Simulation summary

ordered Cs0.5Rb0.5I, (11-20) slab, about 11 Å thick ({110} on the underlying cubic axes) by DFT (r2SCAN) → electron affinity 1.4 eV
stishovite (SiO2) [P42/mnm], (100) surface, 10.6 Å film by DFT-PBE → electron affinity 4.0 eV [experiment: SiO2 (phase not stated): electron affinity 0.9 eV]
ZnS [P42/mnm], (001) surface, 15.2 Å film by DFT (r2SCAN) → ionization potential 6.3 eV [experiment: ZnS (phase not stated): ionisation energy 7.5 eV (photothreshold)]
VTiSi4 [P2/c] by rev-vdW-DF2 → calculated band gap 0.0 eV
ordered Cd0.5Zn0.5Cl2 [P2/m], ultrathin sheet, 3 layers by PET-OMat-S+D3(BJ) (machine-learned potential) → cleavage energy 0.2 J/m2
Zr2TiN3 [Immm] by DFT-PBE → calculated band gap 0.0 eV
tetragonal lanthanum carbide, boron incorporated on the carbon sublattice (BC), 1 in 16 by DFT (r2SCAN) → substitution energy 0.9 eV
CrB-type niobium monoboride, (001) face, 4.7 Å film by vdW-DF-C09 → work function 3.6 eV [experiment: NbB (Cmcm): work function 3.58 eV (extrapolated to 0 K from linear high-temperature dependence)]
In3PAs2 [P3m1], (11-20) face, 4.2 Å film by DFT-PBEsol → electron affinity 3.6 eV
sodium bismuth disulfide [R-3m], (11-20) face, 4.1 Å film by revPBE+D3(BJ) (remark: doubtful: it includes the strain energy of another functional's geometry) → surface energy 0.6 J/m2
WHfN2 [P-6m2], (11-20) face, 8.8 Å film by DFT-PBE → work function 4.2 eV
YSe [I4/mmm], P substituting for Se, under -2.4% of biaxial strain in the (001) plane, 1 in 16 by DFT-PBEsol → density of states within about 0.4 eV of the Fermi level 0.463 states/eV per atom
ZrSiC2 [P3m1], vanadium incorporated on the zirconium sublattice (site 3 of 3), 16.7% V by DFT (r2SCAN) (remark: doubtful: the moment doesn't fit the electron count, so bands are partly filled on this k-mesh) → net spin moment of the cell 0.755 μB, largest spin moment on one atom 0.702 μB
Al8Cd2PtNi [P2/m] by PET-OMat-S (machine-learned potential) → volume 19 Å³/atom
Ti3CN2 [P-3m1], (10-10) face, 7.8 Å film by DFT (LDA) → density of states within about 0.2 eV of the Fermi level 0.404 states/eV per atom
palladous bromide [R-3m] by DFT (LDA) → density of states within about 0.2 eV of the Fermi level 1.600 states/eV per atom, mean Fermi velocity 2.385 10⁵ m/s
ordered Ge0.75Si0.25O2 [P2/m], nitrogen incorporated on the oxygen sublattice (NO) (site 3 of 4), 3.12% N by DFT-PBE → lattice constant a 4.429 Å, lattice constant b 2.856 Å, lattice constant c 8.880 Å, mean distance from the doped site to its 3 nearest neighbours 1.890 Å, change in volume per atom 0.464 %
ordered MgS0.6Te0.4 [I-4m2], (100) face, 6.4 Å film by hybrid DFT (HSE06) → calculated band gap 2.7 eV
PtHfSe2Te2, neutral tellurium antisite on the selenium site (TeSe) (next to 1 Hf and 2 Pt) in a sheet, 36-atom cell, from the pure elements by DFT-PBE (remark: doubtful: it includes the strain energy of another functional's geometry) → formation energy 0.3 eV
HfZrO4 [P-4m2], neutral Hf interstitial, 24-atom cell, from the pure elements by DFT (LDA) (remark: doubtful: it includes the strain energy of another functional's geometry) → formation energy 2.5 eV
NiCoBr4 [C2/m] by PBE+U → magnetic moment 0.8 μB/atom
Hg2GeO4 [Fddd], ultrathin sheet, 1 layer by PBE+D3(BJ) → mean distance to the nearest neighbour 1.840 Å, height between the outermost atoms 2.259 Å, lattice constant a 5.693 Å, lattice constant b 11.51 Å
α-cobalt metal [P63/mmc], (0001) face, 4.0 Å film by DFT-PBEsol → surface energy 2.5 J/m2 [experiment: Co (β (HCP), P63/mmc): mean surface energy 2.1 J/m²]
MgZnO2 [P3m1], (11-20) surface, 8.2 Å film by hybrid DFT (HSE06) → calculated band gap 3.6 eV [experiment: MgZnO2 (alloy, P63mc): band gap 4.5 eV (film)]
wurtzite AlN [P63mc], Mg substituting for Al, 1 in 18 by DFT-PBE → lattice constant a 3.149 Å, lattice constant c 5.017 Å, mean distance from the doped site to its 4 nearest neighbours 2.052 Å, change in volume per atom 1.303 %
InGaTe2 [P2/m], neutral O interstitial, 24-atom cell, from the pure elements by DFT-PBE → formation energy -1.1 eV
WTi2Si6 [C222] by PBEsol+SOC → density of states within about 0.4 eV of the Fermi level 0.303 states/eV per atom
CdAs, (010) slab, about 8 Å thick by PBE+D4 → electron affinity 3.7 eV
Heusler InCu2Sc, (110) face, 8.9 Å film by MACE-MPA-0 (machine-learned potential) → surface energy 1.2 J/m2
Pd5Sr [P6/mmm] by AM05 → density of states within about 0.4 eV of the Fermi level 0.866 states/eV per atom
HfTiC2 [R-3m], (10-10) surface, 4.6 Å film by DFT-PBE → mean distance to the nearest neighbour 2.069 Å, distance between the film's outermost nuclei 4.024 Å, shortest distance between two atoms 1.983 Å
δ-dinickel silicide, (100) face, 7.4 Å film by revPBE (remark: doubtful: it includes the strain energy of another functional's geometry) → surface energy 1.8 J/m2